Computed values

Task: estimate the PBEsol+D3 result for cristobalite-like BPO4 ((110) in-plane biaxial strain of +1%).
Answer: average volume per atom 10 Å³/atom
Experiment gives unstrained BPO4 (I-4) a volume of 10.38 Å³/atom (diffraction).